compound & space group & system & theory & remark & result & experiment \\
\hline
lanthanum yttrium chromium oxide (LaYCr₂O₆) & No. 146 & - & MACE-MPA-0 (machine-learned potential) & - & volume per atom 12.0 Å³ per atom & - \\
WS₂ (tungsten disulfide) & No. 194 & (0001) plane strained biaxially by -3% & r2SCAN & - & calculated band-gap energy 1.06 eV & unstrained WS2 (2H, P63/mmc): band gap = 1.3 eV (indirect) \\
molybdenum vanadium carbide (MoV₄C₅) & No. 166 & external pressure of 8 GPa & PBE & - & DOS within ~0.2 eV of E_F 0.568 states/eV per atom & - \\
Zr-V-Mo compound ZrVMo₂ & No. 10 & - & PBEsol & without LO-TO splitting & top zone-centre optical mode 270 cm⁻¹ & - \\
orthorhombic TiLa₂O₅ & - & +2.4% uniaxial deformation along [100], cell otherwise fixed & r2SCAN & - & strain energy 4.488 meV atom⁻¹; longitudinal stress in uniaxial tension (+) or compression (−) 4.183 GPa & - \\
lithium iridium molybdenum oxide (Li₂IrMoO₆) & No. 148 & - & PET-OMat-S (machine-learned potential) & - & minimum optical phonon frequency ω_min at the Γ point (imaginary modes negative) 66.42 cm⁻¹ & - \\
w-boron nitride & - & -3% axial strain in the [0001] direction & r2SCAN & - & volume per atom 5.7 Å³ per atom & unstrained BN (F-43m): volume = 5.91 Å³/atom (diffraction) \\
Tl2Te5 & I4/m & - & LDA & - & bulk elastic modulus 23 GPa & - \\
NiTiGeSi & No. 6 & - & PBE & - & DOS within ~0.2 eV of E_F 0.605 states/eV per atom & - \\
Al₂InPAs₂ & No. 44 & ε_biax = +2.4% in the (010) plane, all other strains zero & PBE & - & minimum optical phonon frequency ω_min at the Γ point (imaginary modes negative) 76.73 cm⁻¹ & - \\
tungsten molybdenum oxide (WMoO₆) & No. 51 & shear strain of +1.2% between the [100] and [001] directions & PET-OMat-S (machine-learned potential) & - & strain energy 0.375 meV atom⁻¹; shear stress component 0.670 GPa & - \\
Pt₄GeSi₃ & No. 6 & (010) plane strained biaxially by -0.5% & PET-OMat-S (machine-learned potential) & - & volume per atom 15.6 Å³ per atom & - \\
Ti-V compound TiV₂ & No. 227 & -1.5% axial strain in the [111] direction & MEAM (force field) & - & volume per atom 14.9 Å³ per atom & - \\
Fe-Ru compound FeRu & No. 221 & - & PBEsol & not the ground state; without LO-TO splitting & top zone-centre optical mode 198 cm⁻¹ & - \\
Nb-Ru-Co compound Nb₂RuCo₃ & No. 194 & - & r2SCAN & - & enthalpy of formation -0.10 eV/atom & - \\
AuHfSiP & No. 129 & - & PBEsol & - & enthalpy of formation -0.51 eV/atom & - \\